At the GGA-PBEsol level, GaBi [I4/m] (at 1 GPa) shows a volume of 24.8 Å³/atom.

According to rVV10, triclinic V2MoS6 [P-1] (keeping the V2MoSe6 lattice) has a density of states within about 0.4 eV of the Fermi energy of 0.547 states/eV per atom, a near-EF spin polarization of 36.70 % and a maximum local spin moment of 0.938 μB.

At the rVV10 level, hexagonal SiHBr3 [P63] (at 8 GPa) shows a volume of 21.0 Å³/atom.

At the GGA-PBEsol level, orthorhombic Ru2Ir4CoCu [C222] shows a ΔHf of 0.10 eV/atom.

According to r²SCAN, cubic IrAl2 [Fm-3m] has a density of states within about 0.2 eV of the Fermi energy of 0.398 states/eV per atom and a mean Fermi speed of 8.933 10⁵ m/s.

At the evGW@r2SCAN level, SnWO5 [C2] shows a computed smallest direct gap of 4.863 eV.

According to r²SCAN, tetragonal TiCu5As [P4/mmm] has a volume of 14.0 Å³/atom.

At the HSE level, cubic NbSb [P213] shows a computed bandgap energy of 0.00 eV.

At the SevenNet-0 (machine-learned potential) level, Ti3Ir [Immm] (remark: without LO-TO splitting) shows a highest Γ-point phonon frequency of 232 cm-1.

According to PET-OMat-S (machine-learned potential), orthorhombic Ti2MoAl3 [Cmmm] has a volume of 15.8 Å³/atom.

At the HSE level, trigonal Hf3TaSe7Te [P3m1] shows a density of states within about 0.4 eV of the Fermi energy of 0.214 states/eV per atom.

According to GGA-PBEsol, tetragonal PdGaSn [P4mm] (at 4 GPa) has a density of states within about 0.2 eV of the Fermi energy of 0.447 states/eV per atom.

In experiments on InP (F-43m), the longitudinal speed of sound is 4.99 km/s and the Debye temperature is 322 K (calorimetric, low-temperature specific heat). In experiments on InP (zincblende, F-43m), the transverse speed of sound is 3.1 km/s (300 K). According to PET-OMAD-S (machine-learned potential), rock-salt InP has a polycrystalline longitudinal elastic wave velocity vl of 4.689 km/s, a transverse elastic wave velocity in the polycrystal of 2.523 km/s and an elastic Debye temperature θD of 307.1 K.

According to GGA-PBEsol, orthorhombic AgCu3Al8 [C222] (remark: doubtful) has a density of states within about 0.4 eV of the Fermi energy of 0.321 states/eV per atom.

At the HSE level, trigonal Zr2Au4Cd3 [P-3m1] shows a ΔHf of -0.38 eV/atom.

According to GGA-PBEsol, V2Ti3Si4 [P21/c] has a density of states within about 0.4 eV of the Fermi energy of 0.521 states/eV per atom.

At the r²SCAN level, orthorhombic Sn3GeO8 [Immm] (-2.4% equibiaxial strain in (001)) shows a volume of 11.0 Å³/atom.

According to r²SCAN, orthorhombic CoGe2 [Cmce] (+1.5% equibiaxial strain in (100)) has a volume of 14.4 Å³/atom.

At the vdW-DF-cx level, trigonal ScHf3C2Te2 [P3m1] shows a volume of 17.5 Å³/atom.

According to MS2, Lu2YAlO6 [R-3] (on the lattice of La2YAlO6) has an electron band mass of 0.43 m0.

According to r²SCAN, monoclinic Ge6SnSi3C6 [Pm] (-1% equibiaxial strain in (001)) has an electron band mass of 0.33 m0.

Experimentally, SnGa4S7 (Pc) has a = 7.269, b = 6.361, c = 12.408 Å (293 K, X-ray diffraction, on the paper's own axes) and a density of 3.757 g/cm³ (monoclinic, calculated from X-ray cell). According to r²SCAN, monoclinic SnGa4S7 [Pc] has a unit-cell parameter a of 7.305 Å, a cell parameter along the b axis of 6.412 Å, a lattice constant c of 12.50 Å, a crystal density of 3.676 g/cm³, a mean NN distance of 2.294 Å and a lattice angle β of the conventional cell of 106.4 deg.

According to PBEsol0, hexagonal LiBa2CuAs2 [P-6m2] has a computed smallest direct gap of 1.772 eV.

At the GGA-PBEsol level, monoclinic Ag2ZnSiS4 [Pc] (at 3 GPa) shows a volume of 19.4 Å³/atom.

At the EAM (force field) level, trigonal Ti2WMoCo8 [P3m1] shows a B0 of 174 GPa.

At the optPBE-vdW level, cubic NbSn [P213] shows a density of states within about 0.2 eV of the Fermi energy of 0.536 states/eV per atom and a total energy with respect to the I4/mmm structure of -36.96 meV/atom.

At the SevenNet-0 (machine-learned potential) level, tetragonal LaPtIn4Ga2 [P4/mmm] shows a wavenumber of the lowest-lying optical phonon at the Brillouin zone centre (negative if imaginary) of 21.76 cm-1.

According to SG4, cubic Ir7Hg [Fm-3m] has a computed bandgap energy of 0.00 eV.

In the lab, NbO2 (I41/a) shows a volume of 11.71 Å³/atom (diffraction). At the GGA-PBEsol level, rutile NbO2 [P42/mnm] shows a volume of 11.6 Å³/atom.

According to GGA-PBEsol, CrRu [Pm-3m] has a c12 of 252.4 GPa, a c44 of 143.7 GPa, a maximum local spin moment of 1.678 μB and a VRH Poisson's ratio of 0.399.

At the AM05 level, orthorhombic Ti2VSi3 [Amm2] (+0.5% equibiaxial strain in (010)) shows a volume of 13.6 Å³/atom.

According to HSE, AlB6N7 [R3] has a computed smallest direct gap of 5.385 eV.